formula & symmetry & case & functional & result & lab value \\
\hline
NaGaGe & P63/mmc & - & DFT (PBEsol) & formation energy -0.13 eV per atom & - \\
Ag4InGaO8 & I-4, No. 82 & - & HSE06 hybrid DFT & volume 11.9 Å³ per atom & - \\
ZrPtGa & P63/mmc, No. 194 & -0.75% [11-20] uniaxial strain & HSE06 hybrid DFT & lowest optical phonon at the zone centre (negative if imaginary) 41.17 cm⁻¹ & - \\
2H-YCuO2 & P63/mmc, No. 194 & +1% biaxial strain parallel to (0001) & DFT (PBEsol) & calculated band gap 2.57 eV & unstrained YCuO2 (phase not stated): optical gap 3.5 eV \\
fergusonite LaNbO4 & C2/c, No. 15 & +0.8% [001] uniaxial strain & WC & volume 13.7 Å³ per atom & unstrained LaNbO4 (C2/c): volume 13.95 Å³/atom (diffraction) \\
AgAlS2 & R-3m, No. 166 & - & HSE06 hybrid DFT & calculated band gap 2.64 eV & AgAlS2 (I-42d): band gap 3.19 eV (single crystal, 300 K, thermoreflectance) \\
2H-MoTe2 & P63/mmc, No. 194 & - & HSE06 hybrid DFT & calculated band gap 1.20 eV & band gap 1.04 eV (unstrained, layered flake in photodetector) \\
CdSc2O4 & Fd-3m & - & r2SCAN meta-GGA & mean electron effective mass 0.39 electron masses & - \\